Calculated properties

lanthanum cobalt phosphide oxide (LaCoPO) [P4/nmm] | DFT (r2SCAN) (remark: the magnetic order is undecided) | magnetization M: 0.14 μB/atom [experiment: saturation moment per atom 0.07375 μB (layered RMXO-type oxide, powder, dc magnetization)]
Ba<sub>3</sub>Zn<sub>2</sub>P<sub>4</sub> [C2/m] | Boltzmann equation in r2SCAN | wave-like tunneling fraction of the lattice thermal conductivity at room temperature from the Boltzmann transport equation with r2SCAN: 5.41 % | r2SCAN average phonon linewidth-to-frequency ratio at room temperature: 2.8 %